Calculated properties

formula, space group, case, method, remark, result, experiment
Cs3TaSe4, I-42m, at 1.5 GPa, DFT (PBEsol), -, calculated lowest direct band-gap energy E_dir 2.138 eV, -
cubic Li2MgGe, #216, on the lattice of Li2MgSi, DFT (PBEsol), doubtful: the gap is so narrow that the bands may be crossed or inverted, calculated lowest direct band-gap energy E_dir 1.432 eV, -
AgNaIn2Te4, I-42m, on the lattice of AgCuIn2Te4, AM05, -, calculated lowest direct band-gap energy E_dir 0.450 eV, -
cubic LiVRuSi, #216, on the lattice of LiTaRuSi, evGW0@r2SCAN, -, calculated lowest direct band-gap energy E_dir 1.362 eV, -
Sc2S2Se, Immm, -, DFT (PBEsol), -, calculated lowest direct band-gap energy E_dir 1.500 eV, -
BeO, P42/mnm, -1% uniaxial strain along [100], r2SCANh, -, calculated lowest direct band-gap energy E_dir 9.133 eV, "unstrained BeO (wurtzite, P63mc): band gap = 10.6 eV"
monoclinic C2H6Cd, #14, -, mBJ, -, calculated lowest direct band-gap energy E_dir 5.187 eV, -
2H beta-GaSe, -, +1% uniaxial strain along [11-20], HSE06+D3, -, "calculated lowest direct band-gap energy E_dir 1.840 eV; strain energy Es 1.099 meV/atom; uniaxial stress (+ tensile, − compressive) 0.898 GPa", "unstrained GaSe (P63/mmc): smallest direct gap = 1.97 eV (powder, diffuse reflectance)"
trigonal InGaSe2, #156, -, r2SCAN+D3(BJ), -, calculated lowest direct band-gap energy E_dir 0.888 eV, -
tetragonal AgGaS2, #122, on the lattice of AgGaSe2, DFT-LDA, -, calculated lowest direct band-gap energy E_dir 0.375 eV, unstrained AgGaS2 (I-42d): band gap = 2.73 eV
orthorhombic ZnV2O6, #38, -, rSCAN, -, calculated lowest direct band-gap energy E_dir 2.120 eV, "ZnV2O6 (C2/m): smallest direct gap = 2.6 eV (powder, diffuse reflectance)"
Sn4TeS7, P3m1, -, HSE06+D3(BJ), -, calculated lowest direct band-gap energy E_dir 1.555 eV; harmonic average of the effective mass of holes over crystal directions 0.512 m_e, -
CdHg3Te4, R3m, -, hybrid DFT (HSE06), -, calculated lowest direct band-gap energy E_dir 0.182 eV, -
monoclinic C6H9N3S2, #4, -1.2% biaxial strain in the (001) plane, HSE12, -, calculated lowest direct band-gap energy E_dir 3.160 eV; harmonic average of the effective mass of holes over crystal directions 2.543 m_e, -
orthorhombic ZrTiO4, #47, "+2.4% uniaxial strain along [010], other dimensions held", PBE0, -, calculated lowest direct band-gap energy E_dir 4.147 eV, "unstrained ZrTiO4 (alloy, Pbcn): band gap = 3.65 eV (diffuse reflectance at room temperature)"
C6H16O14, P-1, -0.5% biaxial strain in the (001) plane, HSE06+D3(BJ), -, calculated lowest direct band-gap energy E_dir 7.033 eV; harmonic average of the effective mass of holes over crystal directions 1.694 m_e, -
monoclinic C10H8P3O6V, #5, -, HSE06+D3(BJ), -, calculated lowest direct band-gap energy E_dir 1.167 eV, -
cubic Ba2BiTaO6, Fm-3m, -, N12-SX, -, calculated lowest direct band-gap energy E_dir 3.914 eV, "Ba2BiTaO6 (R-3): band gap = 3.2 eV (film, 40 nm, optical absorption)"
rhombohedral SrPtCl6, #166, -, optB88-vdW, -, calculated lowest direct band-gap energy E_dir 1.504 eV, -
tetragonal PtS, #84, -2% biaxial strain in the (100) plane, DFT (r2SCAN), -, calculated lowest direct band-gap energy E_dir 0.379 eV, "unstrained PtS (P42/mmc): optical gap = 0.8 eV (300 K, direct)"
triclinic SrCaMg4Al4N8, #1, +2.25% biaxial strain in the (001) plane, r2SCANh, -, calculated lowest direct band-gap energy E_dir 3.587 eV, -
C7H8O2S, P-1, -, HSE06+D3, -, calculated lowest direct band-gap energy E_dir 3.768 eV, -
monoclinic SrCF, #12, -, evGW0@r2SCAN, -, calculated lowest direct band-gap energy E_dir 6.851 eV, -
AgPbOBr, P4/nmm, -, HISS, -, calculated lowest direct band-gap energy E_dir 1.633 eV, -
monoclinic K7Li5Sb4O16, #3, -, DFT (r2SCAN), -, calculated lowest direct band-gap energy E_dir 3.134 eV, -
tetragonal Ag2ZnSiTe4, #82, on the lattice of Na2ZnSiTe4, hybrid DFT (HSE06), doubtful: it relaxed to a cell whose proportions differ from the given one's by over 8%, calculated lowest direct band-gap energy E_dir 1.099 eV; harmonic average of the effective mass of holes over crystal directions 0.270 m_e, -
Zn6S2Te3Se, P1, at 1 GPa, r2SCANh, -, calculated lowest direct band-gap energy E_dir 2.290 eV, -
Bi2Si3O9, P63/m, -0.75% biaxial strain in the (10-10) plane, DFT (r2SCAN), -, calculated lowest direct band-gap energy E_dir 4.199 eV, -
tetragonal Ca4Ti3O10, #139, -, TPSSh, -, calculated lowest direct band-gap energy E_dir 3.293 eV, -
trigonal TiZr3S4Se4, #156, -, M08-SO, -, calculated lowest direct band-gap energy E_dir 3.255 eV, -
rhombohedral Cs6BiSbTe6, #160, -, DFT-LDA, -, calculated lowest direct band-gap energy E_dir 0.851 eV, -
monoclinic C6H4BrNO, #4, at 3 GPa, HSE06+D3(BJ), -, calculated lowest direct band-gap energy E_dir 2.308 eV, -